We ran LDA on beta1-ZnPd and found that its volume per atom is 13.2 Å3/atom. Measurements on it find a volume of 14.06 Å³/atom (diffraction).

We ran PBEsol on SbFeO2F2 (space group C2/c) (pressure: 8 GPa) and found that its volume per atom is 11.8 Å3/atom. In experiments on SbFeO2F2 (C2/c) at ambient pressure, the volume is 13.15 Å³/atom (293 K, diffraction).

We ran GFN1-xTB (tight binding) on In2AlP3 (space group P-3m1) (P-3m1 order with 17% unlike pairs) and found that its volume per atom is 19.1 Å3/atom.

We ran PBEsol on AgInP2C2 (space group P-3m1) (pressure: 3 GPa) and found that its volume per atom is 13.7 Å3/atom.

We ran SevenNet-l3i5 (machine-learned potential) on TiNbSi4 (space group F222) (-1.5% uniaxial strain along [001]) and found that its volume per atom is 14.4 Å3/atom.

We ran PET-OMAD-S (machine-learned potential) on InBBi2 (space group R3m) and found that its volume per atom is 26.5 Å3/atom.

When Zn2SeTe (space group Pm) (-0.75% biaxial strain parallel to (001)) is calculated with PBEsol, the volume per atom is 24.7 Å3/atom.

We ran SCAN on Pb4SSe3 (space group Pmmm) and found that its volume per atom is 28.4 Å3/atom.

We ran RPBE+D3 on InAlSb2 (space group R3m) and found that its volume per atom is 32.7 Å3/atom.

We ran PBEsol on Bi4PO4I (space group C2/m) and found that its volume per atom is 19.3 Å3/atom.

We ran PBE on SrSnTe3 (space group P63/mmc) and found that its volume per atom is 34.6 Å3/atom.

We ran vdW-DF-C09 on LiMo3S6 (space group P-3m1) and found that its volume per atom is 16.1 Å3/atom.

When theta-Al2O3 is calculated with rigid-ion Morse (force field), the volume per atom is 8.9 Å3/atom. In experiments on it, the volume is 9.37 Å³/atom (diffraction).

We ran GFN1-xTB (tight binding) on Sn3Si7 (space group R3m) and found that its volume per atom is 24.8 Å3/atom.

When MnWAl2 (space group P4/mmm) is calculated with PBEsol, the volume per atom is 14.0 Å3/atom.

When TaSTe (space group R3m) is calculated with LDA, the volume per atom is 21.3 Å3/atom.